First-principles data

At the PBEsol+D3(BJ) level, the neutral v_As defect (site 2 of 4) in Al6PAs4Sb (Pm, No. 6) (calculated in a cell of 24 atoms) shows a calculated energy gap between occupied and unoccupied states of 0.000 eV.
According to MS0, the La_Sr defect in Sr2Pt4GaAl3 (C222, No. 21) (on 1 of 6 sublattice sites) (remark: doubtful: it includes the strain energy of another functional's geometry) has an energy of substitution of -0.78 eV.
According to r2SCAN, the (11-20) surface of Pb3SSe2 (P-3m1) (4.3 Å film) has a VBM depth below vacuum of 4.94 eV.
At the r2SCAN level, Sb substituting for Ru (site 1 of 2) in 9R-BaRuO3 (R-3m) (1 in 6) shows a near-Fermi-level density of states (DOS, window half-width ≈ 0.4 eV) of 0.517 states/eV per atom.
At the r2SCAN level, the Ta_Hf defect in AlB2-type hafnium diboride (P6/mmm, No. 191) (on 1 of 8 sublattice sites) shows a length of lattice vector a of 3.130 Å, a lattice constant c of 3.453 Å, a ⟨d_NN⟩ (dopant site, 12-fold coordination) of 2.487 Å and a volume change per atom of -1.180 %.
At the optB86b-vdW level, chalcopyrite silver thioaluminate shows a cell volume per atom of 21.1 Å^3/atom. Measurements on it find a volume of 20.80 Å³/atom (diffraction).
According to HISS, a film, in (110) orientation, of MgIr8 (thickness ≈ 12 Å, indexed as {100} in the underlying cubic cell, Ru substituted for the outermost Ir) has a calculated electronic band gap of 0.00 eV.
At the BLYP level, the neutral v_Se defect (next to 2 Mg and 2 Mn) in Mg2MnSe3 (Cm, No. 8) (relative to the pure elements, supercell of 30 atoms) (remark: not the ground state; doubtful: it includes the strain energy of another functional's geometry) shows an E_f of 4.02 eV.
According to WC, a (010)-oriented Mg2Rh surface (Cmcm, No. 63) (slab thickness = 13.6 Å) has a WF of 3.30 eV.
According to MACE-MPA-0 (machine-learned potential), Nb8Au (I4/mmm, No. 139) has a cell volume per atom of 18.1 Å^3/atom.
According to HSE06, a (311) slab of blue gold (AuIn2) (slab thickness = 9.9 Å) has a near-Fermi-level density of states (DOS, window half-width ≈ 0.2 eV) of 0.383 states/eV per atom.
At the r2SCAN level, a neutral Ga-on-As antisite in In3GaP3As (Amm2) (32-atom cell) shows an average outward displacement of the defect's nearest neighbors of 0.007 Å and a maximum displacement of a host atom from its unrelaxed position of 0.138 Å.
According to r2SCAN+SOC, the neutral Va_C defect (next to 6 V) in Zr3V2C5 (R-3m, No. 166) (calculated in a cell of 40 atoms) has a near-Fermi-level density of states (DOS, window half-width ≈ 0.4 eV) of 0.310 states/eV per atom.
At the r2SCAN+D3(BJ) level, BiSbSSeTe (Pm) shows an enthalpy of formation of -0.31 eV per atom.
According to r2SCAN+SOC, a neutral Zr vacancy (next to 3 Ni, 6 Si and 5 Zr) in Zr4NiSi4 (C2/m) (27-atom cell, from the pure elements) (remark: doubtful: it includes the strain energy of another functional's geometry) has an E_f of 4.04 eV.
According to r2SCAN, TaGe (F-43m, No. 216) has a length of lattice vector a of 5.813 Å, a crystallographic density D_x of 8.574 g/cm³, a nearest-neighbor distance averaged over all atoms of 2.517 Å and a Ta–neighbour distance averaged over the 4 closest atoms of 2.517 Å.
At the MS1 level, PdCuAg6 (Fmmm, No. 69) shows a calculated electronic band gap of 0.00 eV.
According to HSE06, a (11-20)-oriented Ga4NP2Sb surface (P3m1, No. 156) (slab thickness = 9.5 Å) has a calculated electronic band gap of 1.33 eV.
According to MACE-MPA-0 (machine-learned potential), the Si_Al defect in Zr2InAl (I4/mmm, No. 139) (on 1 of 8 sublattice sites) has an energy of substitution of 0.06 eV.
According to r2SCAN, the Hg_In defect (site 3 of 3) in Au4In5Sn3 (I-42m, No. 121) (x_Hg = 10%) has a near-Fermi-level density of states (DOS, window half-width ≈ 0.4 eV) of 0.315 states/eV per atom.
At the PBEsol level, the Cu_Pd defect in Cs2PdSb2 (C2/c, No. 15) (on 1 of 6 sublattice sites) shows an energy of substitution of 1.05 eV.
According to r2SCAN, the (100) surface of ErFe2B2 (I4/mmm) (3.6 Å film) (remark: doubtful: the cell isn't fully relaxed) has a net magnetic moment μ of 1.52 Bohr magnetons per atom.
According to WC, a (110)-oriented Cs2MnCl6 surface (Fm-3m, No. 225) (slab thickness = 10.7 Å) has a maximum spin magnetic moment on a single atom of 2.925 Bohr magnetons.
According to r2SCAN, MnCo (Pm-3m, No. 221) has a length of lattice vector a of 2.843 Å, a crystallographic density D_x of 8.232 g/cm³, a nearest-neighbor distance averaged over all atoms of 2.462 Å and a Mn–neighbour distance averaged over the 8 closest atoms of 2.462 Å.
According to r2SCAN+rVV10, Ge2BiInTe5 (P3m1, No. 156) has a length of lattice vector a of 4.232 Å and a lattice constant c of 17.54 Å.
According to r2SCAN, the Ca_Y defect in YZn6Ga2 (P4/mmm, No. 123) (on 1 of 4 sublattice sites) (remark: doubtful) has an energy of substitution of 0.43 eV.
At the HLE17 level, Mn substituting for Mo in TaMoN (P4/nmm) (1 in 8) shows a near-Fermi-level density of states (DOS, window half-width ≈ 0.4 eV) of 0.375 states/eV per atom.
At the PET-OMat-S (machine-learned potential) level, Ni6Au2SnPb11 (Pm, No. 6) shows a cell volume per atom of 23.1 Å^3/atom.
At the LDA level, a (001)-oriented Pb7Se6Te surface (C2/m, No. 12) (slab thickness = 9.6 Å) shows a calculated electronic band gap of 0.95 eV.
According to PBEsol+DMFT, the (110) surface of ScTiIrNi (F-43m) (10.9 Å film) has a largest persistent d-electron local moment in the paramagnet of 0.221 Bohr magnetons, a maximum equal-time d-shell moment of 1.626 Bohr magnetons and a mass enhancement m*/m of 1.223.
According to r2SCAN, Mn3WO6 (R-3, No. 148) (remark: not the ground state) has a strong-absorption edge at α = 10 × 10⁴ cm⁻¹ of 1.513 eV, a real part of the complex refractive index at 589 nm of 2.299 and a real part of the complex refractive index at 193 nm of 2.107.
According to PET-OMat-S (machine-learned potential), Ti2Ru5Al3 (P2/m, No. 10) has an enthalpy of formation of -0.72 eV per atom.